With DFT (PBEsol), we obtain for Cd3HgS3Se [P3m1, trigonal] a K_0 of 59 GPa.

With DFT (PBE), we obtain for LiNa3O2 [Ibam, orthorhombic] a K_0 of 35 GPa.

In the lab, FeCoNi (alloy, Fm-3m) shows a bulk modulus of 177 GPa (from single-crystal sound velocities). With PET-OMat-S (machine-learned potential), we obtain for FeCoNi [P3m1, trigonal] a K_0 of 168 GPa.

With SevenNet-l3i5 (machine-learned potential), we obtain for In2GaTe2Se [P3m1, trigonal] a K_0 of 43 GPa.

Calculations on SnSi3Ge4 [P-43m, cubic] with PET-OMAD-S (machine-learned potential) yield a K_0 of 67 GPa.

Calculations on Ag2Nb2N3F3 [C2, monoclinic] with DFT (PBEsol) yield a K_0 of 108 GPa.

With DFT (PBEsol), we obtain for titanium orthosilicate [C2, monoclinic] a K_0 of 13 GPa.

Calculations on InGa2Al3P6 [Cm] with PET-MAD-S 1.6 (machine-learned potential) yield a K_0 of 76 GPa.

Calculations on PdNiSi2 [Pmn21] with SevenNet-l3i5 (machine-learned potential) yield a K_0 of 158 GPa.

With PET-OMat-S (machine-learned potential), we obtain for TiTaMo2Si8 [C222, orthorhombic] a K_0 of 181 GPa.

Calculations on TiNb7N8 [Pmm2] with PET-OMat-S (machine-learned potential) yield a K_0 of 311 GPa.

Calculations on Mg2TiGeO6 [R3, rhombohedral] with rigid-ion Morse (force field) yield a K_0 of 183 GPa.

With PET-MAD-S 1.6 (machine-learned potential), we obtain for Ge2Si3C3Sn2 [R3m, rhombohedral] a K_0 of 116 GPa.

Measurements on Bi2Te3 (R-3m) find a bulk modulus of 37.4 GPa (at room temperature). Calculations on Bi2Te3 [R-3m] with PET-MAD-S 1.6+D3(BJ) (machine-learned potential) yield a K_0 of 28 GPa.

With PET-MAD-S 1.6+D3(BJ) (machine-learned potential), we obtain for TiSnF8 [Cmmm, orthorhombic] a K_0 of 51 GPa.

With DFT (PBE), we obtain for GaAl2AsP2 [Imm2, orthorhombic] a K_0 of 75 GPa.